{"formula": "Th₂Cu₃K₃S₇", "sg": "Cmcm", "xc": "rVV10", "volume [Å³/atom]": 24, "observed": "Th2Cu3K3S7 (Pbcn): volume 23.32 Å³/atom (273 K, diffraction)"}
{"formula": "scheelite-type NaIO4", "sg": "I41/a", "xc": "GGA-PBE", "calculated least direct gap [eV]": 1.97}
{"formula": "antifluorite Mg₂Ge", "xc": "r²SCAN", "formation energy [eV/atom]": -0.4, "observed": "formation enthalpy -0.3973 eV/atom (298 K, derived from thermodynamic data)"}
{"formula": "Ni2SiO4", "sg": "Fd-3m", "xc": "vdW-DF2", "isotropic shear modulus [GPa]": 83.7, "isotropic Young's modulus [GPa]": 217, "isotropic Poisson's ratio": 0.297, "elastic constant C11 [GPa]": 289, "elastic constant C12 [GPa]": 123, "elastic constant C13 [GPa]": 123, "observed": "shear modulus 106 GPa (spinel, single crystal, 298 K), C11 366 GPa (single crystal, 293 K, Brillouin spectroscopy), C12 155 GPa (spinel, single crystal, 298 K); Ni2SiO4 (olivine, Pnma): Poisson's ratio 0.29 (single crystal, 298 K, Hill average of single-crystal constants, Brillouin scattering)"}
{"formula": "AuBe5-type ZrNi5", "sg": "F-43m", "xc": "revTPSS", "lattice constant a [Å]": 6.607, "observed": "a = 6.71 Å (powder X-ray diffraction)"}
{"formula": "CuCaP₂O₇", "sg": "P2₁/c", "case": "lattice parameters and atomic positions from r2SCAN+D3", "xc": "HSE06", "remark": "on the structure from r²SCAN+D3, of the electrons alone, at long wavelengths", "refractive index": 1.69, "birefringence": 0.0585}
{"formula": "Bi₇O₅F₁₁", "sg": "C2", "xc": "LDA", "lattice constant a [Å]": 13.263, "lattice constant b [Å]": 5.443, "lattice constant c [Å]": 9.036, "cell angle β [degrees]": 95.64, "observed": "a = 13.524, b = 5.529, c = 9.189 Å (293 K, powder X-ray diffraction, on the paper's own axes)"}
{"formula": "orthorhombic SiSe₂", "xc": "vdW-DF-cx", "formation energy [eV/atom]": -0.4, "observed": "formation enthalpy -180 kJ/mol, or -0.61 eV/atom (298 K, thermochemical tables)"}
{"formula": "perovskite ZnKF₃", "xc": "vdW-DF2", "formation energy [eV/atom]": -2.8}
{"formula": "argyrodite-type Ag₇AsS₆", "xc": "AM05", "calculated band gap [eV]": 0.5}
{"formula": "A15 SnNb₃", "xc": "GGA-PBE", "formation energy [eV/atom]": -0.2, "observed": "NbSn0.3333 (alloy, Pm-3n): formation enthalpy -21.59 kJ/mol (298 K, Knudsen effusion mass spectrometry at high temperature)"}
{"formula": "MoOCl₂", "sg": "C2/m", "xc": "PBE0", "lattice constant a [Å]": 14.901, "lattice constant b [Å]": 3.754, "lattice constant c [Å]": 6.605, "cell angle β [degrees]": 104.63, "observed": "a = 12.721, b = 3.755, c = 6.524 Å (monoclinic NbOCl2-type layered, on the paper's own axes)"}
{"formula": "PbFCl-type BiOBr", "xc": "HSE06", "lattice constant a [Å]": 3.908, "lattice constant c [Å]": 9.011, "observed": "a = 3.92, c = 8.09 Å (PbFCl type)"}
{"formula": "TaPt3", "sg": "P21/m", "xc": "BLYP", "volume [Å³/atom]": 17, "observed": "volume 15.35 Å³/atom (diffraction)"}
{"formula": "VErO₄", "sg": "I4₁/amd", "xc": "GGA-PBE", "elastic constant C33 [GPa]": 302, "elastic constant C44 [GPa]": 45.6, "elastic constant C66 [GPa]": 20.7, "observed": "C33 313 GPa (Brillouin scattering), C44 50.1 GPa (Brillouin scattering), C66 17.7 GPa (Brillouin scattering)"}
{"formula": "Fe3Al2Si3O12", "sg": "Ia-3d", "xc": "r2SCANh", "spin moment of Fe [μB]": 3.57}
{"formula": "GaHfNi₂", "sg": "Fm3̄m", "xc": "r2SCANh", "lattice constant a [Å]": 6.014, "observed": "a = 6.045 Å (diffraction)"}
{"formula": "MgO", "sg": "Fm3̄m", "xc": "revPBE", "lattice constant a [Å]": 4.289, "observed": "a = 4.21 Å (NaCl type, 273 K, regression of lattice parameter data, value at 0 C)"}
{"formula": "V₃LiO₈", "sg": "P2₁/m", "xc": "HSE06+D3", "remark": "the highest of several in any direction", "LO phonon at Γ [cm⁻¹]": 1126}
{"formula": "L21 AlVMn₂", "xc": "RPBE", "volume [Å³/atom]": 13}
{"formula": "L12 Rh₃Zr", "xc": "SCAN", "formation energy [eV/atom]": -0.8}
{"formula": "HoIr", "sg": "Pm-3m", "xc": "OFR2", "remark": "4f moments left out", "spin moment of Ir [μB]": 0.00}
{"formula": "SnGeS₃", "sg": "P2₁/c", "xc": "rev-vdW-DF2", "formation energy [eV/atom]": -0.4}
{"formula": "luberoite (Pt₅Se₄)", "xc": "BEEF-vdW", "formation energy [eV/atom]": -0.3, "observed": "formation enthalpy -265.4 kJ/mol, or -0.3056 eV/atom (298 K)"}
{"formula": "MoAg₂O₄", "sg": "Fd3̄m", "xc": "HSEsol", "remark": "without LO-TO splitting", "highest zone-center phonon frequency [cm-1]": 921, "observed": "highest zone-centre phonon 873 cm⁻¹ (powder, micro-Raman)"}
{"formula": "antifluorite Be₂C", "xc": "revPBE", "formation energy [eV/atom]": -0.2, "observed": "formation enthalpy -117.2 kJ/mol (298 K)"}
{"formula": "NbBr₅", "sg": "P1̄", "case": "geometry optimized at the r²SCAN+rVV10 level", "xc": "G₀W₀@r2SCAN, plus r2SCAN's shift by spin-orbit coupling", "calculated least direct gap [eV]": 2.95}
{"formula": "NbIr", "sg": "P4/mmm", "xc": "vdW-DF-cx", "lattice constant a [Å]": 2.845, "lattice constant c [Å]": 3.862, "observed": "a = 2.848, c = 3.859 Å (diffraction)"}
{"formula": "kieserite-type FeSO₄·H₂O", "xc": "LDA", "spin moment of Fe [μB]": 3.27}
{"formula": "chalcopyrite AgFeSe2", "sg": "I-42d", "xc": "B3LYP", "spin moment of Fe [μB]": 3.64}
{"formula": "TiOBr", "sg": "Pmmn", "xc": "HSE06", "lattice constant a [Å]": 3.514, "lattice constant b [Å]": 3.775, "lattice constant c [Å]": 9.498, "observed": "a = 3.487, b = 3.787, c = 8.529 Å (diffraction, on the paper's own axes)"}
{"formula": "ZnBaOS", "sg": "Cmcm", "xc": "r²SCAN", "lattice constant a [Å]": 3.954, "lattice constant b [Å]": 12.904, "lattice constant c [Å]": 6.124, "observed": "a = 3.962, b = 12.854, c = 6.117 Å (240 K, diffraction, on the paper's own axes)"}